PdSiS4 in #2 | LDA | calculated VBM–CBM gap 0.34 eV
HfMo2SiC4 in #156, cell parameters taken from TiMo2SiC4 | MN15-L | calculated VBM–CBM gap 0.00 eV
B2 calcium monotelluride | HSE06 | calculated VBM–CBM gap 0.40 eV [measured: CaTe (Fm-3m): optical gap 4.1 eV]
LaNiBi in F-43m, +2.4% shear strain between [001] and [110] | HISS+SOC | calculated VBM–CBM gap 0.33 eV
ruthenium bismuth selenide (RuBiSe) in #14 | CAM-B3LYP | calculated VBM–CBM gap 3.61 eV
MgSrNF in #160 | HSE06 | calculated VBM–CBM gap 2.40 eV
scandium zirconium nitride (ScZrN2) in #123, ε_[110] = -0.5%, uniaxial | LAK | calculated VBM–CBM gap 0.00 eV
intermetallic SrAg2Al in #160, cell parameters taken from SrAg2Zn | r2SCAN | calculated VBM–CBM gap 0.00 eV
ScGaAl2N4 in Pmm2, +2% biaxial strain in the (001) plane | DD-RSH-CAM | calculated VBM–CBM gap 4.54 eV
HfSn2GeO8 in #35 | TPSSh | calculated VBM–CBM gap 3.01 eV
indium gallium aluminum nitride (In4GaAlN6) in #156 | MN15 | calculated VBM–CBM gap 2.81 eV
intermetallic Mo7Cu in #123 | HSE06 | calculated VBM–CBM gap 0.00 eV
barium lanthanum vanadium oxide (Ba2LaVO6) in #225 | DSH | calculated VBM–CBM gap 3.85 eV
intermetallic Zr3Ir6Fe2Co in #12 | LDA+SOC | calculated VBM–CBM gap 0.00 eV
RbK3Zn2As2H2 in Pm, -1.2% uniaxial strain along [001] | GW (G0W0 from PBEsol) | calculated VBM–CBM gap 2.46 eV
TiNBr in R-3m, on the lattice of ZrNBr | r2SCAN+D3(BJ) | calculated VBM–CBM gap 1.18 eV
intermetallic SrMgAgSn2 in #119 | r2SCAN | calculated VBM–CBM gap 0.00 eV
gamma-H4NBr in P4/nmm | HSE06+D3 | calculated VBM–CBM gap 5.67 eV
BaMgF4 (barium magnesium tetrafluoride) in #36 | vdW-DF3-opt2 | calculated VBM–CBM gap 6.99 eV [measured: optical gap 9.5 eV (absorption onset from transmission and excitation spectra)]
Rh2Ni4AlGe5 in I4/mmm | PBEsol | calculated VBM–CBM gap 0.00 eV
MgHg3S4 in P3m1 | PBEsol0 | calculated VBM–CBM gap 1.56 eV
AuAsSe in #8 | r2SCAN+D3(BJ) | calculated VBM–CBM gap 0.00 eV
intermetallic CuIn2 in #129 | r2SCAN+SOC | calculated VBM–CBM gap 0.00 eV
B1 indium(III) nitride | HSE03 | calculated VBM–CBM gap 0.76 eV [measured: InN (phase not stated): band gap 0.7 eV (typical value)]
Lu4PAsBiSb in #10, cell parameters taken from Sc4PAsBiSb | PBEsol | calculated VBM–CBM gap 0.00 eV
intermetallic IrNi in #166 | SCAN | calculated VBM–CBM gap 0.00 eV
Li3ClI2 in #44, (001) in-plane biaxial strain of -1.5% | HSE06 | calculated VBM–CBM gap 5.12 eV
MgLa2TiO6 in P21/c | r2SCAN | calculated VBM–CBM gap 3.68 eV
Ba2MgS2BrCl in #107 | HSE06 | calculated VBM–CBM gap 3.52 eV
intermetallic HfZrZn2 in #225 | HSE06 | calculated VBM–CBM gap 0.00 eV
gallium aluminum phosphide (GaAl2P3) in #44, ε_[100] = -1%, uniaxial | B3LYP | calculated VBM–CBM gap 2.87 eV
2H-gallium(III) phosphide, +1.5% (10-10) biaxial strain, out-of-plane dimension fixed | PBEsol | calculated VBM–CBM gap 1.23 eV [measured: GaP (P63mc): band gap 2.19 eV (nanostructure, film, 10 K, photoluminescence excitation)]